When tetragonal PbHfBa$_{2}$O$_{6}$ (P4/mmm) (uniaxial strain ∥ [100]: +1.5%) is calculated with DFT-PBE, the mean atomic volume is 15.7 Å³ per atom.

When trigonal GaInNSb (P3m1) is calculated with DFT-PBEsol, the mean atomic volume is 21.4 Å³ per atom.

When hexagonal La$_{2}$SSe$_{2}$ (P-6m2) (-1% (10-10) biaxial strain) is calculated with DFT-PBE, the mean atomic volume is 34.8 Å³ per atom.

When tetragonal Ni$_{2}$ThGe$_{2}$ (P4/nmm) is calculated with SevenNet-0 (machine-learned potential), the mean atomic volume is 16.9 Å³ per atom.

When trigonal ordered InTe$_{0.5}$Se$_{0.25}$S$_{0.25}$ (P3m1) is calculated with PET-MAD-S 1.6+D3(BJ) (machine-learned potential), the mean atomic volume is 31.5 Å³ per atom.

We ran PET-OMat-S (machine-learned potential) on NiCu (Cmmm) (at 3 GPa) and found that its mean atomic volume is 11.1 Å³ per atom.

When trigonal MgCd$_{5}$S$_{2}$Se$_{4}$ (P3m1) is calculated with DFT-PBEsol, the mean atomic volume is 26.7 Å³ per atom.

When rhombohedral V$_{4}$Sr$_{5}$LiO$_{15}$ (R-3m) is calculated with PBE+U, the mean atomic volume is 11.9 Å³ per atom.

When hexagonal AlTi$_{6}$SiC$_{4}$ (P-6m2) (uniaxial strain ∥ [11-20]: -2%) is calculated with PET-OMAD-S (machine-learned potential), the mean atomic volume is 11.9 Å³ per atom.

We ran DFT-PBEsol on rhombohedral W$_{2}$NbTa$_{2}$C$_{5}$ (R-3m) (external pressure of 7.5 GPa) and found that its mean atomic volume is 10.5 Å³ per atom.

We ran DFT-PBEsol on cubic TiCoLu$_{2}$O$_{6}$ (Fm-3m) and found that its mean atomic volume is 10.5 Å³ per atom.

When HfZr2TiSi4 (Pm) (+2% biaxial strain in the (001) plane) is calculated with PET-OMat-S (machine-learned potential), the mean atomic volume is 17.3 Å³ per atom.

We ran PET-OMAD-S (machine-learned potential) on orthorhombic InAg$_{2}$ (Pmm2) (+1.2% (100) biaxial strain) and found that its mean atomic volume is 19.0 Å³ per atom.

When tetragonal CaTe$_{3}$ (P4/mmm) is calculated with DFT-PBEsol, the mean atomic volume is 31.7 Å³ per atom.

When hexagonal Nb$_{4}$C$_{3}$Hf (P6$_{3}$/mmc) (-1.5% (0001) biaxial strain) is calculated with PET-OMAD-S (machine-learned potential), the mean atomic volume is 13.2 Å³ per atom.

We ran GFN1-xTB (tight binding) on hexagonal ordered Sn$_{0.25}$Ge$_{0.75}$ (P6$_{3}$mc) and found that its mean atomic volume is 26.1 Å³ per atom.

When fcc Pd is calculated with TPSS, the mean atomic volume is 14.9 Å³ per atom. Experiment gives Pd (Fm-3m) a volume of 14.75 Å³/atom (diffraction).

We ran PET-OMAD-S (machine-learned potential) on monoclinic Al$_{2}$CuAg (P2/m) (+1.2% (001) biaxial strain) and found that its mean atomic volume is 14.9 Å³ per atom.

We ran Stillinger-Weber (force field) on monoclinic ordered Cd$_{0.625}$Hg$_{0.375}$Te (Pm) (ordered Pm structure with 50% unlike-atom pairs) and found that its mean atomic volume is 33.9 Å³ per atom.

When YScAlN3 (P3m1) (-0.8% biaxial strain in the (10-10) plane) is calculated with PET-MAD-S 1.6 (machine-learned potential), the mean atomic volume is 11.2 Å³ per atom.

We ran DFT (LDA) on hexagonal Zn$_{3}$Cs$_{2}$N$_{2}$Te (P6/mmm) and found that its mean atomic volume is 27.8 Å³ per atom.

When monoclinic ordered Sn$_{0.4}$Si$_{0.6}$ (C2/m) is calculated with PET-OMat-S (machine-learned potential), the mean atomic volume is 25.9 Å³ per atom.

When GeSi3O8 (P3) is calculated with DFT-PBEsol, the mean atomic volume is 16.3 Å³ per atom.

We ran DFT-PBEsol on L12 PdAu3 (Pm-3m) and found that its mean atomic volume is 16.3 Å³ per atom.